Calculated properties

AuNi2 in No. 139 / HSE (remark: doubtful: it relaxed to a cell whose proportions differ from the given one's by over 8%) / average volume per atom: 13.4 Å³ per atom
MgCa2Se3 in No. 164 / r²SCAN / ρ: 3.903 g cm⁻³ / mean nearest-neighbor separation: 2.867 Å / a: 4.089 Å / c-axis lattice parameter: 10.03 Å / average distance from the Se site to its 6 nearest neighbors: 2.894 Å
MgGeSbAsO8 in No. 8 / r2SCAN+rVV10 / CBM effective mass: 0.36 m_e
AlNbO4 (aluminum niobate) in No. 119 / TASK (remark: doubtful) / CBM effective mass: 0.60 m_e
RuRh3 in No. 221 / HSE / DOS within ~0.2 eV of EF: 0.875 states/eV per atom / mean Fermi speed: 6.470 10⁵ m/s
GaAgMg6 in No. 139 / vdW-DF-cx / DOS within ~0.2 eV of EF: 0.341 states/eV per atom
CsBrF6 (cesium hexafluorobromate) in No. 166, biaxially strained by +1.5% in the (11-20) plane / PET-OMat-S+D3(BJ) (machine-learned potential) / average volume per atom: 19.6 Å³ per atom; vs measured: unstrained CsBrF6 (R-3): volume = 17.48 Å³/atom (diffraction)
PdBaH6 in No. 166 / revTPSS / average volume per atom: 11.6 Å³ per atom